Simulation summary

trigonal Ca1 Ni1 O6 Te1 (space group P312, #149) by r2SCAN+U -> volume 12.2 Å³/atom
Mg2SnSiP4 (space group I-4) by r2SCAN meta-GGA -> volume 22.9 Å³/atom
hexagonal Cu1 Ga1 Hf1 (space group P6₃/mmc, #194) by r2SCAN meta-GGA -> volume 15.9 Å³/atom
tetragonal Cu3 P1 Te4 (space group I-42m, #121) by r2SCAN+rVV10 -> volume 25.2 Å³/atom
Rh2GeAs (space group Pmc21) by r2SCAN meta-GGA -> volume 15.3 Å³/atom
triclinic Be1 Fe8 Ga7 O48 Te8 (space group P1, #1) by HSE06 hybrid DFT -> volume 10.5 Å³/atom
tetragonal Ga2 Ge1 N4 Zn1 (space group I-42m, #121) by r2SCAN meta-GGA -> volume 11.3 Å³/atom
triclinic O16 Ru1 Zn7 (space group P1, #1) by r2SCAN meta-GGA -> volume 9.8 Å³/atom
n = 3 Ruddlesden–Popper Sr₄Ti₃O₁₀ by r2SCANh -> volume 12.5 Å³/atom
triclinic As4 Cd7 Ge1 P12 Si8 (space group P1, #1), spin-paired calculation by r2SCANh -> volume 21.8 Å³/atom
CaGaO(BO3) (space group Ccc2) by r2SCAN meta-GGA -> volume 13.4 Å³/atom [experimental value: volume = 13.38 Å³/atom (diffraction)]
ZrTiIr (space group Pnma) by r2SCAN meta-GGA -> volume 18.4 Å³/atom